First-principles data

Within r²SCAN+rVV10, Bi2AuBa4 in R-3m is found to have a volume of 41.1 Å^3/atom.
Within r2SCAN, In16Pt7Dy2 in Cmmm is found to have a volume of 21.7 Å^3/atom. Experiment gives it a volume of 21.27 Å³/atom (diffraction).
Within r2SCAN, Ta2SiC in P63/mmc is found to have a volume of 13.7 Å^3/atom.
Within r2SCAN, Al5Nb2Zr in I4/mmm is found to have a volume of 16.9 Å^3/atom.
Within r2SCAN, YbK2P4O12 in I-4 is found to have a volume of 14.1 Å^3/atom.
GaLa2Ge2 in C2/m was studied in r2SCAN, where its volume equals 25.3 Å^3/atom.
ordered Na0.5Li2.5Sn2 in R3m was studied in r2SCAN, where its volume equals 22.3 Å^3/atom. Measurements on it find a volume of 20.31 Å³/atom (diffraction).
Na2MnSi2O6 in Pnnm was studied in r²SCAN+U, where its volume equals 11.8 Å^3/atom.
LiNaGe2F6 in C2/c was studied in r2SCAN, where its volume equals 15.8 Å^3/atom.
Within r2SCAN, Ga2Nb2La in I4/mmm is found to have a volume of 21.1 Å^3/atom.
Within r2SCAN, WFe5 in F-43m is found to have a volume of 12.4 Å^3/atom.
MgCu2O4 in P3m1 was studied in r2SCAN, where its volume equals 10.1 Å^3/atom.
CdLiNaTe2 in P3m1 was studied in r²SCAN+rVV10, where its volume equals 28.1 Å^3/atom.
ThRb2CsBr8 in P2/m was studied in r²SCAN+rVV10, where its volume equals 36.5 Å^3/atom.
Zn3CaSr in Cmcm was studied in r2SCAN, where its volume equals 25.5 Å^3/atom.
Within r²SCAN+rVV10, Ra2SiSe2S2 in P21/m is found to have a volume of 30.1 Å^3/atom.
InGa in Pmmm was studied in r2SCAN, where its volume equals 22.1 Å^3/atom.
Within r2SCAN, Hf8CN4 in R-3m is found to have a volume of 14.4 Å^3/atom.
NiZrAs in P-6m2 was studied in r2SCAN, where its volume equals 16.0 Å^3/atom.
AlCuGe2S6 in C2/c was studied in r2SCAN, where its volume equals 22.2 Å^3/atom.
Within r²SCAN+rVV10, C19H17Cl2PPd in P-1 is found to have a volume of 11.0 Å^3/atom.
RhBa4O2 in Cmcm was studied in r²SCAN+rVV10, where its volume equals 25.8 Å^3/atom.
Within r²SCAN+rVV10, SiAsPo3 in R-3 is found to have a volume of 31.7 Å^3/atom.
Within r2SCAN, CuCaSrGe3 in Fmmm is found to have a volume of 22.7 Å^3/atom.
Within r²SCAN+U, NpNiAc2O8 in P-1 is found to have a volume of 15.0 Å^3/atom.
Ni4IrPt3 in C2/m was studied in r2SCAN, where its volume equals 13.0 Å^3/atom.
Within r2SCAN, Rb3HSe2O8 in C2/c is found to have a volume of 17.2 Å^3/atom. Experimentally, Rb3HSe2O8 (C2) has a volume of 16.71 Å³/atom (4 K, diffraction).
Within r²SCAN+U+rVV10, RbCaCoBr5 in C2/c is found to have a volume of 33.9 Å^3/atom.
Within r2SCAN, InFe8Zr3 in R3m is found to have a volume of 14.8 Å^3/atom.
Within r2SCAN, VCr3AlS8 in R3m is found to have a volume of 18.2 Å^3/atom.
Al4Pd6Sr in P-6m2 was studied in r2SCAN, where its volume equals 16.6 Å^3/atom.
Co5Pd in C2/m was studied in r2SCAN, where its volume equals 11.6 Å^3/atom.